WC run on Ba3Hf3Al2 [#115] finished: mean density of states in a window of roughly ±0.2 eV centred on EF = 1.228 states/eV per atom
DFT-PBE run on rhombohedral KNbO3, -0.5% axial strain in the [11-20] direction finished: static k value = 29.2; vs experimental value: unstrained KNbO3 (perovskite, Amm2): static permittivity 700 (298 K)
DFT-PBE run on TiCrIr2B2 [#189] finished: formation energy = -0.62 eV atom⁻¹
WC run on B2 VMn finished: volume per atom = 11.5 Å³/atom; vs experimental value: volume 12.19 Å³/atom (diffraction)